First-principles data

LDA predicts that GaAl2As3 (space group No. 156) has a cell volume per atom of 22 Å^3/atom.
PBE predicts that CaBe2As2 (space group No. 164) has a cell volume per atom of 18 Å^3/atom.
MACE-MPA-0 (machine-learned potential) gives B1 ZrC (under uniaxial strain of +1.5% in the [110] direction) a cell volume per atom of 13 Å^3/atom. Experiment gives unstrained ZrC (Fm-3m) a volume of 12.98 Å³/atom (298 K, diffraction).
HSE06+D3(BJ) gives AlGa3P4 (space group No. 215) (remark: doubtful: it includes the strain energy of another functional's geometry) an enthalpy of mixing ΔH_mix from the F-43m end members AlP and GaP of 2.194 meV atom⁻¹.
PBEsol gives Mo (space group Im-3m) a mean free path of electrons at 300 K of 12.68 nm.
PBE gives BaS (space group Fm-3m) (on the lattice of PbS) a computed bandgap of 1.7 eV. Measurements on unstrained BaS (rock salt, Fm-3m) find a band gap of 3.78 eV (indirect).
PET-OMAD-S+D3(BJ) (machine-learned potential) predicts that SnGeO4 (space group I-4m2) (-3% biaxial strain in the (100) plane) has an E_strained − E_unstrained of 23.57 meV atom⁻¹ and a mean in-plane stress σ∥ (positive = tensile) of -11.25 GPa.
PBEsol gives Mg2AgAuSb2 (space group P-4m2) a polycrystalline longitudinal sound velocity of 3.774 km s⁻¹, a polycrystalline shear wave velocity of 1.801 km s⁻¹ and a θD from the mean sound velocity of 213.7 K.
PBEsol gives NaYS2 (space group No. 166) (remark: without LO-TO splitting) a top zone-centre optical mode of 272 cm^-1. Experimentally, NaYS2 (R-3m) has a highest zone-centre phonon of 279 cm⁻¹ (powder, Raman).
PET-OMAD-S (machine-learned potential) predicts that AlBNP (space group No. 160) has a Hill shear modulus of 101.2 GPa, a polycrystalline Young's modulus (Hill) of 252.4 GPa, an elastic tensor component C11 of 337.9 GPa, an elastic tensor component C12 of 86.43 GPa, an elastic tensor component C13 of 65.16 GPa and an elastic tensor component C33 of 386.2 GPa.
PBEsol predicts that rorisite (CaFCl) (space group No. 129) (-3% isotropic strain within the (001) plane) has an E_strained − E_unstrained of 8.412 meV atom⁻¹ and a mean in-plane stress σ∥ (positive = tensile) of -2.584 GPa.
PBEsol gives Cd4TeSe3 (space group P-43m) a Hill shear modulus of 14.69 GPa, a polycrystalline Young's modulus (Hill) of 40.06 GPa, a maximum zone-centre vibrational frequency of the computational cell of 177.4 cm^-1, an enthalpy of mixing ΔH_mix from the F-43m end members CdTe and CdSe of 10.59 meV atom⁻¹, a Poisson's ratio νH in the Hill approximation of 0.364 and a polycrystalline longitudinal sound velocity of 3.471 km s⁻¹.